Computed values

Fe7Ni5 (P4/mmm, No. 123); r²SCAN; ρ 8.38 g cm⁻³; energy relative to the most stable decomposition products 15 meV atom⁻¹; cohesive energy per atom 4.74 eV per atom; electronic DOS g(E_F) 0.64 per eV per atom
AgGeSiP3 (Cm); r²SCAN; atomic volume 20.1 Å^3/atom
Ni13Ga9 (C2/m); r²SCAN; H adsorption energy (r2SCAN) -0.90 eV
Mn3V2O8 (Cmce); r2SCAN+U; shear modulus G 50 GPa; tensile modulus 132 GPa
TiV2O4 (C2/m, No. 12); r2SCAN+U; shear modulus G 86 GPa; tensile modulus 219 GPa
Mg2HgSe3 (Cc); HSEsol; theoretical bandgap 2.13 eV
NaSr3TaO6 (R-3c, No. 167); r²SCAN; ρ 5.83 g cm⁻³; energy relative to the most stable decomposition products -42 meV atom⁻¹; cohesive energy per atom 5.91 eV per atom
Na3CuI4 (Pmn2_1, No. 31); r²SCAN; magnetic moment per atom 0.00 μ_B/atom
Zn5Se4S (I-4m2, No. 119); r²SCAN; shallow-donor binding energy in the hydrogenic effective-mass approximation 23.2 meV; effective donor Bohr radius a_D 33.2 Å; ε_static (point-charge screening) 9.3
K4Be3O5(001) slab (C2/c, No. 15); r²SCAN; surface energy 0.42 J m⁻²
Li2Zn2Mo2O9 (P-3c1, No. 165); HSE06; magnetic moment per atom 0.00 μ_B/atom
CuHg2InS4 (I-42m, No. 121); HSE06; theoretical bandgap 0.67 eV
AcB6(110) slab (Pm-3m, No. 221); r²SCAN; E_vac − E_F 3.01 eV
hexagonal TaSi2(0001) slab; the study of adsorption in HSE06+D4 (starting from r2SCAN's structures); energy of adsorption of hydrogen from D4-corrected HSE06 -0.503 eV
ScWB4 (Pbam); r²SCAN; shear modulus G 193 GPa; tensile modulus 457 GPa
Cu4Zn3Ga2 (R-3m, No. 166); r2SCAN+rVV10; shear modulus G 37 GPa; tensile modulus 101 GPa
Y2PtGe (P2_1/m, No. 11), C_i; r²SCAN; binding energy of a single interstitial C atom -1.38 eV; excess volume of the cell with one added C atom over the pristine cell -0.2 Å³; net cell magnetic moment change ΔM for one added C atom 0.00 μB
CaMg3O4 (Cmmm, No. 65); r²SCAN; magnetic moment per atom 0.00 μ_B/atom
BiInSe3 (R-3m); HSE06; theoretical bandgap 0.88 eV [measured: BiInSe3 (alloy, R-3m): band gap 0.85 eV (film, optical)]
KAg2SbS4 (I-42m, No. 121); r2SCAN+rVV10; ρ 4.26 g cm⁻³; energy relative to the most stable decomposition products 10 meV atom⁻¹; cohesive energy per atom 3.26 eV per atom
Er4PdTe3 (Cmmm, No. 65); r2SCAN+rVV10; shear modulus G 33 GPa; tensile modulus 84 GPa
Li2Tl2SnTe4 (P42/mcm); r2SCAN+rVV10; magnetic moment per atom 0.00 μ_B/atom
Gd3Pt5 (P-62m); r2SCAN+rVV10 (remark: the magnetic order is undecided); magnetic moment per atom 0.00 μ_B/atom
Pu2Rh2Bi (P4/mbm, No. 127); r2SCAN+rVV10 (remark: the magnetic order is undecided); largest site-resolved magnetic moment 4.58 μB; μ_0M_s 0.00 T; absolute spin polarisation at the Fermi level 0.00 %; energy gain of the FM state over the most stable alternative spin configuration -1 meV per magnetic atom